Task: estimate the r²SCAN+D3(BJ) result for C2H3AuClN (P2_1/m, monoclinic) (remark: without LO-TO splitting).
Answer: highest optical phonon frequency at Γ 3117 cm^-1

Q: What does HSE06 give for AuIn2 (Fm-3m) (+1% biaxial strain in the (110) plane, other dimensions held) (remark: without LO-TO splitting)?
A: The highest optical phonon frequency at Γ is 113 cm^-1.

Q: What does vdW-DF-cx give for Ti3ReNi2 (P4/mmm) (remark: without LO-TO splitting)?
A: The highest optical phonon frequency at Γ is 306 cm^-1.

Task: estimate the rev-vdW-DF2 result for KTlBa2Br6 (R3, rhombohedral) (remark: without LO-TO splitting).
Answer: highest optical phonon frequency at Γ 127 cm^-1

Task: estimate the MACE-MPA-0 (machine-learned potential) result for YNiZnSi2 (I-4m2, tetragonal) (remark: without LO-TO splitting).
Answer: highest optical phonon frequency at Γ 435 cm^-1

Q: What does PET-OMat-S (machine-learned potential) give for Sc3NiAu2 (P4/mmm, tetragonal) (remark: without LO-TO splitting)?
A: The highest optical phonon frequency at Γ is 245 cm^-1.

Task: estimate the PBEsol result for polar orthorhombic HfO2 (Pca2_1, orthorhombic) (remark: without LO-TO splitting).
Answer: highest optical phonon frequency at Γ 736 cm^-1
Experiment gives HfO2 (P21/c) a highest zone-centre phonon of 773 cm⁻¹ (Raman scattering).

Q: What does PET-OMat-S (machine-learned potential) give for NaCl-type BaTe (+1.5% (110) biaxial strain) (remark: without LO-TO splitting)?
A: The highest optical phonon frequency at Γ is 87 cm^-1.

Q: What does PET-OMat-S (machine-learned potential) give for TaTi3CN3 (P4mm, tetragonal) (remark: without LO-TO splitting)?
A: The highest optical phonon frequency at Γ is 651 cm^-1.

Task: estimate the PET-OMAD-S (machine-learned potential) result for BaCaSi (Pnma) (remark: without LO-TO splitting).
Answer: highest optical phonon frequency at Γ 222 cm^-1

Q: What does PBEsol give for Cd2ZrO4 (Pbam, orthorhombic) (using the Ca2ZrO4 cell parameters) (remark: without LO-TO splitting)?
A: The highest optical phonon frequency at Γ is 601 cm^-1.

Task: estimate the r2SCAN result for Ge2SiN4 (Imma) (-2.25% biaxial strain in the (001) plane) (remark: without LO-TO splitting).
Answer: highest optical phonon frequency at Γ 937 cm^-1

Task: estimate the HSE06 result for Cs2CaH2F2 (I4/mmm, tetragonal) (pressurized to 4 GPa) (remark: without LO-TO splitting).
Answer: highest optical phonon frequency at Γ 1075 cm^-1

Task: estimate the SOGGA11 result for NiGaP (F-43m) (on the lattice of NiAlP) (remark: without LO-TO splitting).
Answer: highest optical phonon frequency at Γ 231 cm^-1

Q: What does PBEsol give for cubic Laves phase YbCo2 (+2% (001) biaxial strain) (remark: without LO-TO splitting)?
A: The highest optical phonon frequency at Γ is 265 cm^-1.

Task: estimate the PBEsol result for Hf2CrMn2Fe (C2/m, monoclinic) (remark: without LO-TO splitting).
Answer: highest optical phonon frequency at Γ 346 cm^-1

Q: What does r²SCAN+rVV10 give for Pb2Bi2STe4 (R3m) (remark: without LO-TO splitting)?
A: The highest optical phonon frequency at Γ is 199 cm^-1.

Task: estimate the HSE06+D3(BJ) result for CO2 (R-3c, rhombohedral) (pressurized to 1 GPa) (remark: without LO-TO splitting).
Answer: highest optical phonon frequency at Γ 2452 cm^-1
When CO2 (alpha-CO2 (cubic), Pa-3) is measured, the highest zone-centre phonon is 2344 cm⁻¹ (film, 65 K, infrared transmission spectroscopy).

Q: What does optB88-vdW give for BaC2 (C2/m, monoclinic) (remark: without LO-TO splitting)?
A: The highest optical phonon frequency at Γ is 1819 cm^-1.
Experiment gives BaC2 (I4/mmm) a highest zone-centre phonon of 1832 cm⁻¹ (powder).

Q: What does PBEsol give for Ta2IrCo5 (Amm2, orthorhombic) (remark: without LO-TO splitting)?
A: The highest optical phonon frequency at Γ is 292 cm^-1.

Task: estimate the PET-OMAD-S (machine-learned potential) result for Hf3AlN2 (Immm, orthorhombic) (remark: without LO-TO splitting).
Answer: highest optical phonon frequency at Γ 520 cm^-1

Q: What does SOGGA give for Sc4RuCo (I422) (remark: without LO-TO splitting)?
A: The highest optical phonon frequency at Γ is 259 cm^-1.

Q: What does PBEsol give for Mg2Zn2S3Te (R3m, rhombohedral) (+0.75% (0001) biaxial strain) (remark: without LO-TO splitting)?
A: The highest optical phonon frequency at Γ is 387 cm^-1.

Q: What does PBEsol give for Zr2RuIn (P4/mmm, tetragonal) (using the Zr2FeIn cell parameters) (remark: without LO-TO splitting)?
A: The highest optical phonon frequency at Γ is 222 cm^-1.